formula  space group  case  functional  remark  atomic volume [Å3/atom]  experimental value
MoNbS4  Amm2  -  r2SCAN+D3(BJ)  -  19  -
Rb2NaZnF6  Fm-3m  -  MS0  -  15  -
SiH2Br2  C2/c  -  LDA  -  19  -
Sc2BC2  I4/mmm  -0.75% biaxial strain in the (001) plane  MACE-MPA-0 (machine-learned potential)  -  11  -
W3Co2Al3  P-62m  +2.4% biaxial strain in the (11-20) plane  r2SCAN+SOC  -  15  -
Cd3Zn5S4Se4  P3m1  at 6 GPa  r2SCAN  -  21  -
HfCu4Zn  F-43m  -  r2SCAN  -  13  -
Au  Fm-3m  -2.4% uniaxial strain along [110]  EAM (force field)  -  17  unstrained Au (Fm-3m): volume 16.96 Å³/atom (diffraction)
Mg4SnSe5  R-3m  -  MACE-MPA-0 (machine-learned potential)  -  22  -
V2MoO8  P1  Cm order  r2SCAN  -  13  V2MoO8 (Cmm2): volume 13.18 Å³/atom (diffraction)
Co4P6N12O  I-43m  -  PBEsol  not the ground state  11  -
CoPt4  I4/mmm  -0.8% biaxial strain in the (001) plane  EAM (force field)  -  14  -
NbRuN  P4/nmm  -  BEEF-vdW  -  12  -
Ti2NbMn3  P4/mmm  -1.5% uniaxial strain along [001]  PBEsol  -  13  -
CdSiP2  I-42d  +0.75% biaxial strain in the (001) plane  PBEsol  -  21  -
Cr2PdCu  P4/mmm  -  PET-OMat-S (machine-learned potential)  -  13  -
CaZn2O3  Immm  -  LDA  -  11  -
Ni5GaSi  P4/mmm  -  TM  -  11  -
CuAu-ordered Ga2PAs  P-4m2  -2% biaxial strain in the (001) plane  WC  -  21  -
BaSrCl4  P4/mmm  +2.4% biaxial strain in the (110) plane  PBEsol+D3  -  30  -
Ga7P2N4Sb  R3m  -  PET-MAD-S 1.6 (machine-learned potential)  -  16  -
Mg2Pb3GeSn2Se8  C2/m  -  HSE06  -  26  -
C12H6N2O2S  P2_1/c  at 4 GPa  r2SCAN+D4  -  9  C12H6N2O2S (P21/c) at ambient pressure: volume 10.99 Å³/atom (120 K, diffraction)
α-CsPbBr3  -  -4.5% uniaxial strain along [001]  PBEsol  -  39  unstrained CsPbBr3 (Pm-3m): volume 40.45 Å³/atom (diffraction)